MnB2 (P6/mmm) | SevenNet-l3i5 (machine-learned potential) (remark: not the ground state) | average volume per atom: 7.5 Å³/atom [measured: volume 7.92 Å³/atom (diffraction)]
rock-salt ZrN (#225) | DFT-LDA | average volume per atom: 11.5 Å³/atom [measured: volume 11.99 Å³/atom (diffraction)]